Simulation summary

Within vdW-DF-cx, monoclinic Sn3Se2S (P21/m) is found to have an average volume per atom of 25.2 A^3/atom. Within r2SCAN, BiVS2 (P63/mmc) is found to have an average volume per atom of 20.9 A^3/atom. Within r2SCAN, hexagonal yttrium aluminum oxide YAlO3 (P63cm) is found to have an average volume per atom of 11.7 A^3/atom. Experimentally, YAlO3 (P63/mmc) has a volume of 12.34 Å³/atom (diffraction). hexagonal La2SnPo (P63/mmc) (spin polarisation off) was studied in r2SCAN, where its average volume per atom equals 37.4 A^3/atom. V4AuAlC2 (P-6m2) was studied in r2SCAN, where its average volume per atom equals 12.1 A^3/atom. Zn2Te (Fm-3m) was studied in r²SCAN+rVV10, where its average volume per atom equals 24.7 A^3/atom. Within r²SCAN+rVV10, tetragonal calcium ruthenium germanide CaRuGe (P4/nmm) is found to have an average volume per atom of 20.4 A^3/atom. Within vdW-DF3-opt2, trigonal BiTeF (P3m1) is found to have an average volume per atom of 24.9 A^3/atom. LiMgPd (P4/nmm) was studied in r2SCAN, where its average volume per atom equals 16.5 A^3/atom. Within PBEsol, Zr3Ti3PtBi2 (P-62m) is found to have an average volume per atom of 20.2 A^3/atom. Within r2SCAN, K2TlCl3 (Cmmm) is found to have an average volume per atom of 30.4 A^3/atom. Within HSE06, rhombohedral bismuth zinc oxide BiZnO3 (R3) is found to have an average volume per atom of 12.8 A^3/atom. tetragonal BeB2S4 (I-42m) was studied in r2SCAN, where its average volume per atom equals 14.0 A^3/atom. CsBSe2 (C2/c) was studied in r²SCAN+rVV10, where its average volume per atom equals 28.5 A^3/atom. Within r2SCAN, monoclinic actinium molybdenum silicide Ac2Mo3Si4 (P21/c) is found to have an average volume per atom of 20.4 A^3/atom. Within r2SCAN, orthorhombic intermetallic LiCdIn (Pmma) is found to have an average volume per atom of 20.7 A^3/atom. Within r2SCAN, trigonal titanium silver oxide Ti4Ag3O (P-3m1) is found to have an average volume per atom of 15.4 A^3/atom. Within LDA, ZrRuRhCu (F-43m) is found to have an average volume per atom of 14.3 A^3/atom. Within HSE06, defect chalcopyrite HgAl2Te4 is found to have an average volume per atom of 32.9 A^3/atom. Within r²SCAN+rVV10, monoclinic As2Se3 (C2) is found to have an average volume per atom of 26.7 A^3/atom. Experimentally, As2Se3 (P21/c) has a volume of 25.62 Å³/atom (diffraction). Within r2SCAN, cubic intermetallic LiTl (Pm-3m) is found to have an average volume per atom of 20.5 A^3/atom. Measurements on it find a volume of 20.32 Å³/atom (diffraction). Within PBEsol, orthorhombic intermetallic RhBe2 (Cmcm) is found to have an average volume per atom of 9.7 A^3/atom. Within r²SCAN+rVV10, orthorhombic cesium sodium hafnium fluoride CsNaHfF6 (Pnma) is found to have an average volume per atom of 17.2 A^3/atom. Within r2SCAN, orthorhombic strontium titanium tin oxide Sr8TiSn3O16 (Immm) is found to have an average volume per atom of 14.5 A^3/atom. trigonal magnesium zirconium sulfide MgZr2S3 (P-3m1) was studied in r2SCAN, where its average volume per atom equals 18.2 A^3/atom. Within r2SCAN, Be4IBrF6 (Cm) is found to have an average volume per atom of 17.3 A^3/atom. NaSrAu4 (P6/mmm) was studied in PBEsol, where its average volume per atom equals 22.2 A^3/atom. Within r2SCAN, Lu2Pd2Sn (P4/mbm) is found to have an average volume per atom of 20.7 A^3/atom. HfGeTe (P4/nmm) was studied in r²SCAN+D4, where its average volume per atom equals 21.2 A^3/atom. In the lab, it shows a volume of 21.22 Å³/atom (diffraction). Within r2SCAN, ZrBe2 (P63/mmc) is found to have an average volume per atom of 13.6 A^3/atom. BaHgSi (P63/mmc) was studied in r2SCAN, where its average volume per atom equals 29.4 A^3/atom. orthorhombic ordered Mg0.4Zn0.6Pt (Cmmm) was studied in r2SCAN, where its average volume per atom equals 14.6 A^3/atom.